Calculated properties

At the PBE level, lanthanum nickel manganite in I4/m shows a density of 6.91 g/cm3, an energy above the lowest-energy combination of other phases of 9 meV atom⁻¹ and a cohesive energy per atom of 6.03 eV per atom. According to r2SCAN, HfRe6B3 in P63mc has a magnetization M of 0.00 μ_B/atom. According to r2SCAN, AgF₂OTl in Cmcm has a magnetization M of 0.00 μ_B/atom. According to r2SCAN, H₅LaPt in Amm2 has a calculated direct band gap of 1.77 eV. At the r2SCAN level, BRuZr in P6̄2m shows a density of 8.47 g/cm3, a cohesive energy per atom of 6.81 eV per atom and a DOS(EF) of 0.28 per eV per atom. According to r2SCAN+rVV10, Au₄K₃Te₈ in P4/m has a density of 6.42 g/cm3, an energy above the lowest-energy combination of other phases of 65 meV atom⁻¹, a cohesive energy per atom of 2.95 eV per atom and a DOS(EF) of 0.44 per eV per atom. According to DD-r2SCANH with spin-orbit coupling, Li3AuC4 in C2/m has an offset of the lowest direct gap above the band gap computed with DD-r²SCANH of 0.32 eV. According to r2SCAN, BaO₇Rb₂Ta₂ in I4/mmm has a density of 7.03 g/cm3, an energy above the lowest-energy combination of other phases of -43 meV atom⁻¹ and a cohesive energy per atom of 6.25 eV per atom. According to r2SCAN, BrNbSe in R3m has a volume per atom of 24.4 A^3/atom. According to r2SCAN, beryllium fluoride in I4̄ has a density of 1.41 g/cm3, an energy above the lowest-energy combination of other phases of 56 meV atom⁻¹ and a cohesive energy per atom of 5.30 eV per atom. Measurements on BeF2 (amorphous) find a density of 1.98 g/cm³. Measurements on BeF2 (phase not stated) find a cohesive energy of 5.13 eV per atom (heats of formation). At the PBE level, BaAl2O4 in I-4 shows a magnetization M of 0.00 μ_B/atom. According to optB86b-vdW, SnCl2 in Amm2 has a volume per atom of 25.5 A^3/atom. As measured, SnCl2 (Pnma) has a volume of 26.49 Å³/atom (diffraction).